Simulation summary

| crystal | symmetry | system | theory | volume [Å³ per atom] | measured |
|---|---|---|---|---|---|
| Janus SnSSe | P3m1 | +2% biaxial strain in the (0001) plane | PBEsol+D3(BJ) | 22.8 | - |
| AlN | - | - | PET-OMAD-S (machine-learned potential) | 10.5 | volume = 10.43 Å³/atom (diffraction) |
| ZnCdS<sub>2</sub> | P-4m2, No. 115 | - | Stillinger-Weber (force field) | 22.2 | - |
| W | - | - | GGA-PBE | 16.1 | volume = 15.85 Å³/atom (diffraction) |
| HfWVC2 | R3m | - | GGA-PBEsol | 11.8 | - |
| 2H-CuInO<sub>2</sub> | - | - | PET-MAD-S 1.6+D3(BJ) (machine-learned potential) | 13.5 | CuInO2 (R-3m): volume = 13.60 Å³/atom (diffraction) |
| CuAlSe2 | R-3m | - | PBE+U | 22.7 | CuAlSe2 (I-42d): volume = 21.54 Å³/atom (diffraction) |
| BeZnS2 | P-4m2 | -0.5% uniaxial strain along [100] | r²SCAN | 16.9 | - |
| antiperovskite K<sub>3</sub>AuO | - | - | PBEsol+D3 | 27.1 | volume = 28.78 Å³/atom (diffraction) |
| CsCl-type YTl | - | - | LDA | 25.1 | volume = 26.39 Å³/atom (diffraction) |
| LaAuGe | P6<sub>3</sub>mc, No. 186 | -1.5% (0001) biaxial strain | GGA-PBE | 24.0 | unstrained LaAuGe (P63mc): volume = 23.45 Å³/atom (diffraction) |
| ScInN<sub>2</sub> | P4/nmm, No. 129 | - | MACE-MPA-0 (machine-learned potential) | 12.3 | - |